According to PBEsol, monoclinic NbWAsP3 in Cm, No. 8 ((001) plane strained biaxially by +2.4%) has a mean atomic volume of 15.9 Å³ per atom. According to r2SCAN, orthorhombic Ti3MoAl8 in Amm2, No. 38 (+1.5% strain applied along the [100] axis) has a mean atomic volume of 15.6 Å³ per atom. According to PBE, rhombohedral ScInN2 in R-3m, No. 166 (+3% strain applied along the [0001] axis) has a mean atomic volume of 12.5 Å³ per atom. At the optB88-vdW level, NbReS2Se2 in P3m1 shows a mean atomic volume of 20.3 Å³ per atom. According to PBE, orthorhombic Li2Dy3Ni2 in Pbcm, No. 57 has a mean atomic volume of 20.3 Å³ per atom. At the PBEsol level, hexagonal LaPt5 in P6/mmm, No. 191 ((0001) plane strained biaxially by -3%) shows a mean atomic volume of 17.6 Å³ per atom. As measured, unstrained LaPt5 (P6/mmm) has a volume of 18.42 Å³/atom (diffraction). According to MACE-MPA-0 (machine-learned potential), monoclinic CSi7 in Pm, No. 6 has a mean atomic volume of 17.7 Å³ per atom. According to PET-OMat-S (machine-learned potential), orthorhombic FeCoB2 in Pmn21, No. 31 ((001) plane strained biaxially by -0.75%) has a mean atomic volume of 7.8 Å³ per atom. At the MACE-MPA-0 (machine-learned potential) level, hexagonal ZrSiC2 in P63mc, No. 186 (-0.75% strain applied along the [0001] axis) shows a mean atomic volume of 13.3 Å³ per atom. At the PBE level, tetragonal Ba2InVO6 in P4/mmm, No. 123 shows a mean atomic volume of 14.1 Å³ per atom. At the PBEsol+D3(BJ) level, zinc-blende HgSe in F-43m shows a mean atomic volume of 28.9 Å³ per atom. In experiments on it, the volume is 28.15 Å³/atom (diffraction). At the PET-MAD-S 1.6 (machine-learned potential) level, TiTaC2 in R3m (+1% biaxial strain in the (0001) plane) shows a mean atomic volume of 13.7 Å³ per atom. At the PBEsol level, VMoGe4 in P21/m shows a mean atomic volume of 15.2 Å³ per atom. At the rev-vdW-DF2 level, orthorhombic GaSBr in Pmmn, No. 59 shows a mean atomic volume of 23.1 Å³ per atom. At the WC level, cubic SrHfO3 in Pm-3m shows a mean atomic volume of 13.9 Å³ per atom. According to SevenNet-0 (machine-learned potential), rhombohedral Pb6SnTe7 in R-3, No. 148 has a mean atomic volume of 35.1 Å³ per atom. At the PBE level, cubic Ti3CoSi8 in Pm-3m, No. 221 shows a mean atomic volume of 16.5 Å³ per atom. At the PBEsol level, trigonal PbSi2C3 in P3m1, No. 156 shows a mean atomic volume of 12.7 Å³ per atom. According to PET-OMat-S (machine-learned potential), Ni3Zn3GaSb in Amm2 has a mean atomic volume of 14.1 Å³ per atom. According to Stillinger-Weber (force field), orthorhombic Cd3Hg3Zn2Se8 in Cmm2, No. 35 ((001) plane strained biaxially by +2.4%) has a mean atomic volume of 27.2 Å³ per atom. At the MACE-MPA-0 (machine-learned potential) level, hexagonal Ag3Ni3Sn2 in P-6m2, No. 187 shows a mean atomic volume of 16.1 Å³ per atom. At the PBEsol level, hexagonal La2AgCuSi2 in P-6m2, No. 187 (-0.8% strain applied along the [0001] axis) shows a mean atomic volume of 21.8 Å³ per atom. At the r2SCAN level, beta-BeO shows a mean atomic volume of 7.1 Å³ per atom. As measured, it has a volume of 6.97 Å³/atom (diffraction). According to vdW-DF-cx, trigonal ZnGeN2 in P3m1, No. 156 has a mean atomic volume of 11.8 Å³ per atom. In the lab, ZnGeN2 (Pna21) shows a volume of 11.40 Å³/atom (diffraction). According to r2SCAN, orthorhombic TiTaNbRu3 in Pmm2, No. 25 ((001) plane strained biaxially by -2.25%) has a mean atomic volume of 15.0 Å³ per atom. At the PBEsol level, orthorhombic TiSi2O6 in C222, No. 21 ((001) plane strained biaxially by +0.75%) shows a mean atomic volume of 15.8 Å³ per atom. At the PBE level, orthorhombic TiMo2NbO8 in Cmmm, No. 65 (at 4 GPa) shows a mean atomic volume of 11.1 Å³ per atom. At the PET-OMat-S (machine-learned potential) level, monoclinic TaNb3C2N2 in Cm, No. 8 (+2% strain applied along the [010] axis) shows a mean atomic volume of 13.1 Å³ per atom. According to LDA, rhombohedral ScAl5N6 in R3, No. 146 has a mean atomic volume of 10.8 Å³ per atom. At the SevenNet-0 (machine-learned potential) level, MnS in R-3m (-1.6% biaxial strain in the (0001) plane) shows a mean atomic volume of 16.5 Å³ per atom. Experimentally, unstrained MnS (F-43m) has a volume of 21.95 Å³/atom (diffraction). According to PBE, triclinic In2Ga2N3Sb in P1, No. 1 has a mean atomic volume of 18.5 Å³ per atom. According to PBEsol, monoclinic Cd4SiS6 in Cc, No. 9 has a mean atomic volume of 22.7 Å³ per atom. Experiment gives it a volume of 22.78 Å³/atom (diffraction).